DFT results

- Nb5Sb (Cmmm): HSE06 (remark: without LO-TO splitting) top optical phonon 256 cm⁻¹
- RbCl3 (R-3m): PBEsol+D3(BJ) (remark: without LO-TO splitting) top optical phonon 279 cm⁻¹
- NiAg4Cu3 intermetallic (C2/m): SevenNet-0 (machine-learned potential) (remark: without LO-TO splitting) top optical phonon 227 cm⁻¹
- TaCo2 intermetallic (Fd-3m), at the lattice parameters of PuCo2: optPBE-vdW (remark: without LO-TO splitting) top optical phonon 323 cm⁻¹
- RuCu3Al8 intermetallic (C222): MACE-MPA-0 (machine-learned potential) (remark: without LO-TO splitting) top optical phonon 344 cm⁻¹
- Si5CSn4 (R3m): PET-OMAD-S (machine-learned potential) (remark: without LO-TO splitting) top optical phonon 543 cm⁻¹
- Co2Pt5Ni5 intermetallic (C2/m): SevenNet-0 (machine-learned potential) (remark: without LO-TO splitting) top optical phonon 236 cm⁻¹
- ordered Sr5N2Se0.5S1.5 (P1): PET-OMAD-S (machine-learned potential) (remark: without LO-TO splitting) top optical phonon 406 cm⁻¹
- Bi3ScSb2Se9 (P3m1): MACE-MPA-0+D3(BJ) (machine-learned potential) (remark: without LO-TO splitting) top optical phonon 251 cm⁻¹
- ordered GaSe0.5S0.5 (R3m), -1% equibiaxial strain in (0001): r2SCAN+D3(BJ) (remark: without LO-TO splitting) top optical phonon 349 cm⁻¹ [experiment: unstrained GaSe0.5S0.5 (alloy, layered hexagonal, P63/mmc): highest zone-centre phonon 340 cm⁻¹ (Raman spectroscopy)]
- Fe7Co intermetallic (Pmmm): PET-OMat-S (machine-learned potential) (remark: without LO-TO splitting) top optical phonon 308 cm⁻¹
- C2H8FN4O4P (Cc), at 3 GPa: rVV10 (remark: without LO-TO splitting) top optical phonon 3525 cm⁻¹